First-principles data

Compound	Symmetry	System	Theory	Remark	Result	lab value
CuAl<sub>3</sub>	No. 12	(010) face, 8.3 Å thick film	PET-MAD-S 1.6 (machine-learned potential)	-	surface energy 1.23 J/m²	-
HfTi<sub>2</sub>N<sub>3</sub>	No. 71	-	PET-MAD-S 1.6 (machine-learned potential)	-	Hill shear modulus 141.1 GPa; isotropic Young's modulus in the Voigt–Reuss–Hill (VRH) scheme 353.3 GPa; VRH Poisson's ratio 0.252; polycrystalline longitudinal sound velocity 7.080 km/s; transverse acoustic velocity v<sub>T</sub> in polycrystalline form 4.079 km/s; Debye temperature Θ<sub>D</sub> from the average sound velocity 619.4 K	-
Na	Pm-3n	(001) surface, 14.1 Å film	PW91	-	density of states within about 0.2 eV of the Fermi energy 0.501 states/eV per atom	-
Ga<sub>2</sub>AlBAs<sub>4</sub>	No. 156	-	PET-MAD-S 1.6 (machine-learned potential)	-	volume 20.5 Å3/atom	-
GeSb2Te4	R3m	Al substituting for Ge, 1 in 4	rev-vdW-DF2	-	substitution energy E<sub>sub</sub> -0.26 eV	-
BeTa<sub>2</sub>	No. 140	(101) face, 3.8 Å thick film	PBEsol	-	surface energy 3.01 J/m²	-
zinc silicon nitride	No. 160	neutral vacant nitrogen site (Va<sub>N</sub>) (next to 3 Si and 1 Zn), (0001) biaxial strain ε = -1.2% (indexed on the ordered crystal's axes), 28 atoms per cell	PBEsol	-	mean radial displacement of the defect's first coordination shell (positive outward) -0.061 angstrom; displacement d<sub>max</sub> of the most displaced host atom 0.242 angstrom	-
PbSiGe<sub>2</sub>	No. 160	(11-20) face, 10.6 Å thick film	LDA	-	density of states within about 0.2 eV of the Fermi energy 0.345 states/eV per atom	-
Ca<sub>4</sub>PSbO	No. 107	(100) face, 9.1 Å thick film	LDA	-	electron affinity (EA) 1.81 eV	-
ScNbC2	R-3m	-	PBEsol	-	volume 11.5 Å3/atom	-
Ni<sub>4</sub>SiGe<sub>3</sub>	No. 6	-	PBEsol	-	density of states within about 0.4 eV of the Fermi energy 0.309 states/eV per atom	-
cotunnite-type barium iodide	-	(001) face, 21.7 Å thick film	SevenNet-0+D3(BJ) (machine-learned potential)	-	surface energy 0.25 J/m²	-
Te<sub>2</sub>As<sub>2</sub>S	No. 12	(010) face, 7.7 Å thick film	HSE06@PBE	-	ionisation energy 5.47 eV	-
MgHgZnTe<sub>3</sub>	No. 156	-	PBEsol	-	volume 31.9 Å3/atom	-
Ga2AlInO6	R3	-	MACE-MPA-0 (machine-learned potential)	-	volume 10.3 Å3/atom	-
SiGe<sub>5</sub>N<sub>8</sub>	No. 166	-	PBEsol	-	crystal density 6.180 g/cm3; average nearest-neighbor distance 1.907 angstrom; lattice constant a 5.764 angstrom; unit-cell parameter c 14.10 angstrom; average bond length from Si to its 4 closest atoms 1.919 angstrom; average bond length from Ge to its 4 closest atoms 1.944 angstrom	-
FeCoNi	No. 107	(100) face, 4.9 Å thick film	r2SCAN	doubtful: it includes the strain energy of another functional's geometry	surface energy 2.53 J/m²	-
Al<sub>2</sub>AsSb	No. 160	(11-20) face, 10.5 Å thick film	PBE	doubtful: it includes the strain energy of another functional's geometry	surface energy 0.56 J/m²	-
In<sub>2</sub>SeS	No. 164	2D sheet, layer number N = 1	LDA (VWN)	-	calculated electronic band gap 1.56 eV	-
θ-Al<sub>2</sub>Cu	-	-	PBE+D4	-	density of states within about 0.2 eV of the Fermi energy 0.332 states/eV per atom	-
PdTeSe	No. 156	carbon substitutional on selenium (C<sub>Se</sub>), 1 out of 9	PET-MAD-S 1.6 (machine-learned potential)	-	substitution energy E<sub>sub</sub> 4.67 eV	-
ZrSnS<sub>4</sub>	No. 10	2D sheet, layer number N = 1	HSE03	-	electron affinity (EA) 6.16 eV	-
wurtzite cadmium sulfide	No. 186	(11-20) face, 8.3 Å thick film	HSE06@PBE	-	electron affinity (EA) 4.04 eV	CdS (P63mc): electron affinity 4.5 eV
In<sub>4</sub>Al<sub>4</sub>AsP<sub>3</sub>Bi<sub>4</sub>	No. 44	-	PBE	doubtful: it includes the strain energy of another functional's geometry	InAlAsBi–InAlPBi mixing energy (Pmm2 endmembers as reference) 1.114 meV atom⁻¹	-
Hf2ZrSe6	P-31m	sheet, 1 layer	PBE+D3(BJ)	-	electron affinity (EA) 5.03 eV	-
Sc<sub>2</sub>BiO<sub>4</sub>Br	No. 123	-	r2SCAN	-	harmonic mean of the directional hole effective masses 1.272 m_0	-
SbSBr	Pnma	-	PBE+D3(BJ)	-	lattice constant a 8.178 angstrom; unit cell dimension b 3.930 angstrom; unit-cell parameter c 9.730 angstrom	a = 8.2, b = 3.95, c = 9.7 Å (diffraction, on the paper's own axes)
Sr<sub>3</sub>Hg<sub>2</sub>	No. 127	neutral vacant strontium site (Va<sub>Sr</sub>) (6-fold site), supercell size: 30 atoms, chemical potential limit: Sr-rich	PBE	-	formation energy 1.46 eV	-
CuAuSn	-	(001) slab, t<sub>film</sub> ≈ 13 Å, surface ∥ parent {001}_tet, Sb replacing the outermost Sn	PW91	doubtful	density of states within about 0.2 eV of the Fermi energy 0.387 states/eV per atom	-
Zr<sub>3</sub>Ti<sub>2</sub>N<sub>5</sub>	No. 12	(100) face, 14.2 Å thick film	PBEsol	-	density of states within about 0.2 eV of the Fermi energy 0.463 states/eV per atom	-
SnGeSiN<sub>4</sub>	No. 6	-	PET-OMat-S+D3(BJ) (machine-learned potential)	-	Hill shear modulus 56.42 GPa; isotropic Young's modulus in the Voigt–Reuss–Hill (VRH) scheme 147.9 GPa	-
TiGeSi	No. 43	(100) face, 3.7 Å thick film	PBEsol	-	surface energy 1.86 J/m²	-